Simulation summary

PET-OMAD-S (machine-learned potential) run on TaHfC2 (R-3m) finished: shear modulus (Hill average) = 170.6 GPa, Young's modulus (Hill average) = 422.2 GPa, elastic constant C11 = 483.5 GPa, elastic constant C12 = 141.4 GPa, elastic constant C13 = 179.8 GPa, elastic constant C33 = 445.8 GPa; vs lab value: TaHfC2 (alloy, Fm-3m): Young's modulus 523.8 GPa